Within HSE, La₃As₂Se [Immm] is found to have a Debye temperature from elastic wave velocities of 287.8 K.
Within PET-OMat-S (machine-learned potential), ordered Hf₁.₅Ti₀.₅Pd [P4mm] is found to have an average volume per atom of 18.7 Å3/atom.
Within GGA-PBEsol, Ta₃Tl [P4/mmm] (under 3 GPa pressure) is found to have a minimum optical phonon frequency ω_min at the Γ point (imaginary modes negative) of 111.5 1/cm.
Within MACE-MPA-0 (machine-learned potential), MgZrCo₄ [F4̄3m] (remark: without LO-TO splitting) is found to have a highest Γ-point phonon frequency of 272 1/cm.
Mg₄AuGa [I422] (in the Mg₄CuGa lattice) was studied in PET-OMat-S (machine-learned potential) (remark: without LO-TO splitting), where its highest Γ-point phonon frequency equals 274 1/cm.
Ir₄As₄TeSe₃ [R3] was studied in PET-OMAD-S (machine-learned potential), where its average volume per atom equals 18.1 Å3/atom.
Zr₂RuSi₂ [P4/mbm] was studied in GGA-PBEsol, where its minimum optical phonon frequency ω_min at the Γ point (imaginary modes negative) equals 67.44 1/cm, its basal-plane ρe-ph at 300 K equals 53.13 μΩ-cm, its phonon resistivity ρph parallel to c at T = 300 K equals 39.21 μΩ-cm, its electron-phonon coupling strength λ equals 0.262 and its electron mean free path at 300 K equals 7.375 nm.
Within DD-r²SCANH, cubic aluminium phosphide (uniaxial [110] strain of -1%) is found to have a computed minimum direct band gap of 4.527 eV. In experiments on unstrained AlP (F-43m), the smallest direct gap is 3.6 eV (298 K, at zone centre).
Within mBJ, KScS2 [P-3m1] is found to have a computed bandgap energy of 2.75 eV.
Within HSE, copper gallium selenide [R3̄m] is found to have an average volume per atom of 22.9 Å3/atom. As measured, CuGaSe2 (I-42d) has a volume of 21.76 Å³/atom (293 K, diffraction).
Within GGA-PBEsol, gallium tantalate [F4̄3m] is found to have an average volume per atom of 25.0 Å3/atom.
Within GGA-PBEsol, InAl2As2Bi [P3m1] is found to have a minimum optical phonon frequency ω_min at the Γ point (imaginary modes negative) of 32.67 1/cm.
ScTiAu₂ [P4/mmm] was studied in rev-vdW-DF2+SOC, where its net magnetic moment μ equals 0.31 μB per atom.
Within GGA-PBEsol, InAl2GaN2Sb2 [Pm] is found to have a minimum optical phonon frequency ω_min at the Γ point (imaginary modes negative) of 53.66 1/cm.
Within HSE, In₅NAs₃Sb [R3m] is found to have a formation energy from the elements of -0.05 eV/atom.
Ti₂Au₂CuZnAl₂ [P4̄m2] (in the Sc₂Au₂CuZnAl₂ lattice) was studied in HSE, where its computed bandgap energy equals 0.00 eV.
AlGa₂PSb₂ [I4̄m2] was studied in r²SCAN, where its hole effective mass (harmonic mean over directions) equals 0.153 m_0.
Na₃ScCl₆ [R3̄] was studied in r²SCAN, where its a equals 6.958 angstrom, its c lattice constant equals 17.77 angstrom, its crystal density equals 2.183 g cm⁻³, its mean NN distance equals 2.578 angstrom and its average distance d_avg from Na to the 6 nearest atoms equals 2.826 angstrom.
Within HSE06+D3(BJ), Sc2ZrN2 [R-3m] is found to have a formation energy from the elements of -1.75 eV/atom.
Within HSEsol, WP2 [C2/m] (-3% uniaxial strain along [100]) is found to have a computed bandgap energy of 0.00 eV. Experimentally, unstrained WP2 (Cmc21) has a band gap of 0 eV (a metal, no gap).
Within r²SCAN, MoSi2-type Au₂Al ((001) biaxial strain, ε = +0.5%) is found to have a minimum optical phonon frequency ω_min at the Γ point (imaginary modes negative) of 87.39 1/cm.
monoclinic NiP2 [C2/c] (+3% biaxial strain in the (010) plane) was studied in PET-OMat-S (machine-learned potential), where its average volume per atom equals 15.6 Å3/atom. Measurements on unstrained NiP2 (C2/c) find a volume of 14.50 Å³/atom (diffraction).
Within PET-OMAD-S (machine-learned potential), VIrAl₂ [P4/mmm] is found to have a formation energy from the elements of -0.45 eV/atom.
Within GGA-PBEsol, Cd2Hg3SSe4 [R3m] is found to have a formation energy from the elements of -0.35 eV/atom.